{"compound": "HfNbW₂C₃", "space_group": "R3m", "system": "(112̄0)-oriented surface, 7.9 Å film", "method": "GGA-PBE", "work function φ [eV]": 3.70}
{"compound": "Ba2TiMnSb4", "space_group": "I-4m2", "method": "PET-OMat-S (machine-learned potential)", "remark": "without LO-TO splitting", "highest phonon wavenumber at q = 0 (without LO–TO splitting) [cm-1]": 231}
{"compound": "Mg₂CdZn₃O₆", "space_group": "Pmmm", "method": "PBE+D3(BJ)", "remark": "doubtful: it includes the strain energy of another functional's geometry", "ΔE_mix vs. Pmmm MgZnO₂ and Pmmm CdZnO₂ [meV/atom]": 34.05}
{"compound": "MgZnO₂", "space_group": "Pmc2₁", "system": "Y on the Mg site, 1 in 8", "method": "r2SCAN+D3(BJ)-ATM", "calculated widest gap in the density of states around EF [eV]": 2.619, "calculated E_LUMO − E_HOMO [eV]": 0.000, "measured": "MgZnO2 (alloy, P63mc): band gap = 4.5 eV (film)"}
{"compound": "WMoSe4", "system": "sheet", "method": "GGA-PBEsol", "ionization energy [eV]": 5.24}
{"compound": "HfTiSi₂", "space_group": "Pmc2₁", "system": "(010)-oriented surface, 15.4 Å film", "method": "GGA-PBE", "work function φ [eV]": 3.93}
{"compound": "Sn₅Ge₄Si", "space_group": "Cm", "system": "Ga on the Sn site (site 3 of 5), 1 in 15", "method": "GGA-PBEsol", "substitution energy E_sub [eV]": -0.19}
{"compound": "HfZr2S6", "space_group": "P-3m1", "system": "(11-20) surface, 4.7 Å film", "method": "GGA-PBE", "remark": "doubtful: it includes the strain energy of another functional's geometry", "surface formation energy [J/m2]": -0.11}
{"compound": "CrTaC₂", "space_group": "P6̄", "method": "r2SCAN+rVV10", "DOS near EF (about ±0.4 eV) [states/eV per atom]": 0.414}
{"compound": "β-AgMgSb", "system": "neutral vacancy on the Ag sublattice, 24-atom cell, from the pure elements", "method": "GGA-PBE", "remark": "doubtful", "defect formation energy [eV]": 0.23}
{"compound": "RuAl2", "space_group": "Fddd", "system": "Zn substituting for Al, 1 in 16", "method": "r²SCAN", "unit cell dimension a [Å]": 4.689, "cell parameter along the b axis [Å]": 7.962, "lattice parameter c [Å]": 8.820, "average nearest-neighbor distance at the 10-coordinate dopant site [Å]": 2.639, "change in cell volume per atom [%]": -0.079}
{"compound": "quartz (SiO₂)", "space_group": "P3₂21", "system": "(0001)-oriented surface, 5.5 Å film", "method": "r²SCAN", "ionization energy [eV]": 8.63, "measured": "SiO2 (amorphous): ionisation energy = 9.4 eV"}
{"compound": "GaN", "system": "(101̄0)-oriented surface, 11.2 Å film", "method": "HSE06@PBE", "electron affinity (EA) [eV]": 3.89, "measured": "electron affinity = 4.06 eV ((10-10) face, scanning tunnelling spectroscopy in vacuum)"}
{"compound": "Hf3WO8", "space_group": "P1", "method": "AM05", "remark": "doubtful: it includes the strain energy of another functional's geometry", "ΔE_mix vs. P21/c HfO₂ and P21/c WO₂ [meV/atom]": 76.72}
{"compound": "cinnabar CdTe", "space_group": "P3121", "system": "(10-10) surface, 13.1 Å film", "method": "HSE06@PBE", "calculated band-gap energy [eV]": 1.23, "measured": "bulk CdTe (F-43m): band gap = 1.51 eV (single crystal, 300 K, optical absorption)"}
{"compound": "SrCo₂As₂", "space_group": "I4/mmm", "method": "AM05", "total magnetic moment per atom [Bohr magnetons per atom]": 0.19}